DFT results

1. intermetallic Ni3Fe in I4/mmm: PBE volume 11.1 Å³/atom; vs experiment: Ni3Fe (Pm-3m): volume = 11.14 Å³/atom (diffraction)
2. ordered Mg0.75Zn0.25Te in Cmmm: HSE06@PBE calculated smallest direct gap 0.900 eV
3. copper indium chloride CuInCl4 in P2/m, at 4 GPa: PBE+D3(BJ) volume 20.1 Å³/atom
4. Nb2Ti3N5 in I4/mmm, +2% uniaxial strain along [100]: rSCAN density of states within about 0.2 eV of the Fermi level 0.449 states/eV per atom
5. tantalum niobium carbide TaNb3C3 in R3m: PBEsol calculated band gap 0.00 eV
6. gallium monoselenide (GaSe), free-standing 2D crystal, -1.2% biaxial strain in its plane: MACE-MPA-0+D3(BJ) (machine-learned potential) (remark: without LO-TO splitting) highest zone-center phonon frequency 294 cm-1
7. ordered Na0.5Li0.5VSe2 in P2/m: MACE-MPA-0 (machine-learned potential) volume 20.4 Å³/atom
8. lanthanum yttrium nitride LaYN2 in P4/mmm: PBEsol volume 16.3 Å³/atom
9. willemite-II Si3N4 in I-43d: r2SCAN (remark: doubtful: it includes the strain energy of another functional's geometry) formation energy -1.12 eV/atom; vs experiment: Si3N4 (P63): formation enthalpy = -828 kJ/mol (powder, 298.15 K, fluorine combustion calorimetry)
10. BrI2Na3 in P-3m1, +3% biaxial strain in the (0001) plane, other dimensions held: PBE (remark: without LO-TO splitting) highest zone-center phonon frequency 164 cm-1
11. ordered Ge0.5Sn0.5PbC in P3m1: PBEsol density of states within about 0.2 eV of the Fermi level 0.397 states/eV per atom
12. calcium zirconium trioxide (CaZrO3) in P4mm: GW (G0W0@LDA) calculated smallest direct gap 5.666 eV
13. ordered Hf0.25Ti0.75Si in Pmmm, at 7.5 GPa: rVV10 density of states within about 0.2 eV of the Fermi level 0.488 states/eV per atom
14. cesium manganese tin oxide Cs4MnSn2O7 in P-1: PBE+U net magnetic moment 0.36 μB/atom
15. strontium aluminum arsenide Sr3AlAs3 in Cmce, -3% uniaxial strain along [100]: r2SCAN volume 28.4 Å³/atom; vs experiment: unstrained Sr3AlAs3 (Cmce): volume = 28.48 Å³/atom (200 K, diffraction)
16. ordered Ga0.5Al0.5P in R3m, -3% biaxial strain in the (0001) plane: r2SCAN+D3(BJ) lowest optical phonon at the zone centre (negative if imaginary) 83.11 cm⁻¹, mean electronic relative permittivity 10.49, long-wavelength refractive index (mean over directions) 3.238
17. intermetallic PdCuSn2 in P3m1: PBEsol density of states within about 0.4 eV of the Fermi level 0.367 states/eV per atom
18. barium chromium oxide Ba2CrO4 in Pnma: r2SCAN calculated gap between filled and empty bands at the mesh's k-points, which can be wider than the band gap (0 if under 0.1 eV) 1.42 eV
19. rubidium fluoride (RbF) in P63/mmc: PBE volume 28.5 Å³/atom; vs experiment: RbF (Fm-3m): volume = 22.43 Å³/atom (diffraction)
20. intermetallic MnFe2Co in P2/m, -1% biaxial strain in the (001) plane: r2SCAN density of states within about 0.2 eV of the Fermi level 0.592 states/eV per atom, mean Fermi velocity 3.481 10⁵ m/s, spin polarisation near the Fermi level -36.07 %, largest spin moment on one atom 3.178 μB
21. K2PdC2 in P-3m1: PBEsol volume 23.5 Å³/atom
22. HfTi3O8 in Pmmm: PBEsol volume 11.0 Å³/atom
23. BiK2Mg2Sb in P4mm: PBE+D3(BJ) volume 31.7 Å³/atom
24. titanium aluminum nitride Ti4AlN5 in R-3m: PBEsol density 5.242 g/cm³, mean distance to the nearest neighbour 2.066 Å, lattice constant a 2.951 Å, lattice constant c 36.35 Å, mean distance from the Ti site to its 6 nearest neighbours 2.103 Å